At the TPSS level, RuIrCo [Pmm2] shows a net magnetic moment μ of 0.39 μB per atom.
At the r2SCAN level, ZrMnGe [P-62m] shows a net magnetic moment μ of 0.89 μB per atom.
According to PBEsol, LiSmCu2P2 [P-3m1] has a net magnetic moment μ of 0.88 μB per atom.
According to r2SCAN, CoNi3Cu2 [P3m1] (uniaxially strained by -1.2% along [11-20]) has a net magnetic moment μ of 0.60 μB per atom.
At the PBEsol level, VSn2 [P6_222] shows a net magnetic moment μ of 0.14 μB per atom.
At the vdW-DF-cx level, MgCoIrSn [F-43m] shows a net magnetic moment μ of 0.06 μB per atom.
At the PBEsol level, CoCr2Se4 [C2/m] ((001) plane strained biaxially by +3%, remaining dimensions unchanged) shows a net magnetic moment μ of 1.00 μB per atom.
At the PBEsol level, Ta3Nb2CrC6 [P3m1] (uniaxially strained by -1.5% along [1-100]) shows a net magnetic moment μ of 0.13 μB per atom.
According to MS-PBEl, VSn2PtSe8 [P3m1] (-0.8% uniaxial strain along [0001]) has a net magnetic moment μ of 0.11 μB per atom.
According to r2SCAN, Co4Cu3 [I4/mmm] (in the Co4Pt3 lattice) has a net magnetic moment μ of 1.07 μB per atom.
At the HISS level, ZrCo5Al2 [R-3m] (in the VCo5Al2 lattice) (remark: doubtful: the cell isn't fully relaxed) shows a net magnetic moment μ of 0.56 μB per atom.
In the lab, ErTi2Ga4 (I4/mmm) shows a saturation moment per atom of 1.286 μB (magnetisation). According to PBEsol, ErTi2Ga4 [I4/mmm] (remark: doubtful: the run may have ended in a false, metastable or unconverged electronic or spin state) has a net magnetic moment μ of 0.36 μB per atom.
According to LAK, ordered WVS0.5Te3.5 [P3m1] has a net magnetic moment μ of 0.16 μB per atom.
At the r2SCAN level, SrMnSn2O7 [Ama2] shows a net magnetic moment μ of 0.27 μB per atom.
When unstrained Mn2CoGe (F-43m) is measured, the saturation moment per atom is 0.7475 μB (polycrystal, 5 K, SQUID). According to HSE12, Mn2CoGe [P4/mmm] (-1.5% equibiaxial strain in (001)) (remark: doubtful: it relaxed to a cell whose proportions differ from the given one's by over 8%) has a net magnetic moment μ of 2.60 μB per atom.
At the PBEsol level, CdIrF6 [R-3] (on the lattice of HgIrF6) shows a net magnetic moment μ of 0.12 μB per atom.
According to rMS-RPBEl, MnMo3Ga4 [P4/mmm] (remark: not the ground state) has a net magnetic moment μ of 0.46 μB per atom.
According to LDA, SrMnSb2 [P4/nmm] (-0.75% equibiaxial strain in (001)) has a net magnetic moment μ of 0.00 μB per atom.
At the r2SCAN level, VAu [P4/mmm] shows a net magnetic moment μ of 0.00 μB per atom.
According to PBEsol+SOC, ScFeC2 [P4/nmm] has a net magnetic moment μ of 0.19 μB per atom.
At the r2SCAN level, Fe2CoPd3Ni2 [R3m] shows a net magnetic moment μ of 1.29 μB per atom.
At the PBEsol level, ScTi2VO6 [R3] shows a net magnetic moment μ of 0.20 μB per atom.
According to HSE06, Fe2Al3 [P-3m1] (remark: not the ground state) has a net magnetic moment μ of 0.92 μB per atom.
At the rev-vdW-DF2 level, MnFeSe2F2 [Pm] shows a net magnetic moment μ of 1.09 μB per atom.